{"compound": "monoclinic Cd4SSe2Te", "space_group": "Pm, No. 6", "system": "uniaxial strain ε = +0.75% along [010]", "method": "PBE", "d_max from Te to its first coordination shell [Å]": 2.847, "average lateral strain [%]": -0.258}
{"compound": "monoclinic LuLaNa2S4", "space_group": "C2/m, No. 12", "method": "MACE-MPA-0 (machine-learned potential)", "atomic volume [A^3/atom]": 24.0}
{"compound": "monoclinic TiSi2O6", "space_group": "C2, No. 5", "system": "biaxially strained by +1.5% in the (001) plane", "method": "PBE", "remark": "without LO-TO splitting", "ω_max(Γ) [cm⁻¹]": 1092}
{"compound": "hübnerite (WMnO4)", "method": "PBEsol", "atomic volume [A^3/atom]": 11.3, "measured": "volume = 11.58 Å³/atom (diffraction)"}
{"compound": "NiRu2Zn", "space_group": "P4/mmm", "method": "revPBE", "mean density of states in a window of roughly ±0.2 eV centred on EF [states/eV per atom]": 1.405, "average vF [10⁵ m/s]": 2.871}
{"compound": "orthorhombic Ni2Pt", "space_group": "Immm, No. 71", "system": "uniaxial strain ε = -2% along [100]", "method": "PET-OMat-S (machine-learned potential)", "atomic volume [A^3/atom]": 12.5}
{"compound": "orthorhombic Ti2CN", "space_group": "Pmm2, No. 25", "method": "rSCAN", "mean density of states in a window of roughly ±0.2 eV centred on EF [states/eV per atom]": 0.655, "average vF [10⁵ m/s]": 2.503}
{"compound": "monoclinic Ga7InSe4S4", "space_group": "Cm, No. 8", "system": "uniaxial strain ε = -2% along [010]", "method": "PBE+D3(BJ)", "calculated E_gap [eV]": 1.23}
{"compound": "Cu2InGaO4", "space_group": "P-3m1", "method": "r2SCAN+rVV10", "electron effective mass m* [m₀]": 0.46}
{"compound": "tetragonal Al2GaInP4", "space_group": "P-4m2, No. 115", "method": "GW (G₀W₀@PBE)", "calculated E_gap [eV]": 2.22}
{"compound": "ReMo2S5Se", "system": "2D sheet, uniaxial strain εxx = +2%, x ∥ shortest lattice vector", "method": "PBEsol", "transverse in-plane strain ε_trans [%]": -0.465}
{"compound": "trigonal PdFe", "space_group": "P3m1, No. 156", "method": "MEAM (force field)", "lowest optical-branch frequency at the BZ center (negative for an imaginary mode) [cm⁻¹]": 61.64}
{"compound": "cubic AlNaCs2Cl6", "space_group": "Fm-3m, No. 225", "method": "PBEsol", "atomic volume [A^3/atom]": 26.5}
{"compound": "TaNbSiGe", "space_group": "Pmm2", "system": "at 6 GPa", "method": "PBEsol", "d_max from Si to its first coordination shell [Å]": 3.169, "volume strain εV [%]": -3.154}
{"compound": "monoclinic Zr2HfN3", "space_group": "C2/m, No. 12", "system": "C2/m site ordering, fraction of unlike pairs = 44%", "method": "PET-OMAD-S (machine-learned potential)", "Hill shear modulus [GPa]": 139.9, "VRH Young's modulus [GPa]": 353.7, "Poisson's ratio (Voigt–Reuss–Hill average)": 0.265, "aggregate compressional wave velocity VP [km s⁻¹]": 6.753, "polycrystalline shear wave velocity [km s⁻¹]": 3.821, "Debye temperature derived from elastic moduli [K]": 558.2}
{"compound": "tetragonal Ga3AgSm", "space_group": "I-4m2, No. 119", "system": "in the SmCuGa3 lattice", "method": "PBE", "net magnetization [μ_B/atom]": 1.16}
{"compound": "trigonal Ga3SbAs2", "space_group": "P3m1, No. 156", "method": "LDA", "bulk modulus B [GPa]": 66}
{"compound": "HfNiSi2", "space_group": "P4/mmm", "method": "PBE", "enthalpy of formation [eV/atom]": -0.43}
{"compound": "tetragonal HfO2", "space_group": "P42/mnm, No. 136", "system": "in the RuO2 lattice", "method": "LDA (VWN)", "calculated E_gap [eV]": 4.38, "measured": "unstrained HfO2 (phase not stated): band gap = 5.8 eV"}
{"compound": "cubic K2SiF6", "space_group": "Fm-3m", "method": "PBE", "lowest optical-branch frequency at the BZ center (negative for an imaginary mode) [cm⁻¹]": 38.85, "ε∞ (isotropic average)": 1.856, "orientationally averaged refractive index in the long-wavelength limit": 1.362, "birefringence (ne − no)": 0.000, "measured": "refractive index = 1.3391 (I1_1 type, at 589 nm)"}
{"compound": "spinel Sc2ZnO4", "method": "LDA", "harmonic mean of the directional hole effective masses [m₀]": 0.939}
{"compound": "InGaAlP3", "space_group": "C222", "method": "PW91", "remark": "doubtful: it includes the strain energy of another functional's geometry", "configurational energy (Imm2 ordering taken as zero) [meV/atom]": 0.693}
{"compound": "fluorite-type NiSi2", "system": "4 GPa", "method": "PET-MAD-S 1.6 (machine-learned potential)", "atomic volume [A^3/atom]": 12.6, "measured": "NiSi2 (Fm-3m) at ambient pressure: volume = 13.17 Å³/atom (diffraction)"}
{"compound": "InGaAl5As7", "space_group": "Cm", "system": "+2% uniaxial strain along [010], other dimensions held", "method": "vdW-DF-C09", "harmonic mean of the directional hole effective masses [m₀]": 0.186}
{"compound": "monoclinic HfZnO3", "space_group": "Cm, No. 8", "method": "PBE", "calculated lowest direct band-gap energy E_dir [eV]": 2.905}
{"compound": "ZrS2", "system": "2D sheet, uniaxial strain εxx = +1.5%, x ∥ shortest lattice vector", "method": "LDA", "calculated lowest direct band-gap energy E_dir [eV]": 1.454}
{"compound": "hexagonal Cu3PAs", "space_group": "P-6m2, No. 187", "method": "PBEsol", "atomic volume [A^3/atom]": 16.8}
{"compound": "rutile NiF2", "system": "(001) biaxial strain, ε∥ = +3%, ε⊥ = 0", "method": "CHGNet 0.3.0 (machine-learned potential)", "strain energy [meV/atom]": 8.509, "direction-averaged in-plane stress σip (positive for tension) [GPa]": 3.778}
{"compound": "hexagonal B2NP", "space_group": "P-6m2, No. 187", "method": "r2SCAN+D3(BJ)", "atomic volume [A^3/atom]": 13.2}
{"compound": "orthorhombic TaSiCSn", "space_group": "Pmm2, No. 25", "system": "2.5 GPa", "method": "PBE", "atomic volume [A^3/atom]": 16.7}
{"compound": "monoclinic ZnFeO2", "space_group": "C2/m, No. 12", "method": "PBEsol", "remark": "not the ground state", "mass density [g/cm³]": 6.542, "mean nearest-neighbor separation [Å]": 2.094, "a-axis lattice constant [Å]": 5.280, "unit-cell parameter b [Å]": 2.901, "unit-cell edge length c [Å]": 5.330, "conventional unit cell angle β [°]": 107.7}
{"compound": "TiMo2PtTe8", "space_group": "Pmm2", "method": "rev-vdW-DF2", "mean density of states in a window of roughly ±0.4 eV centred on EF [states/eV per atom]": 0.266}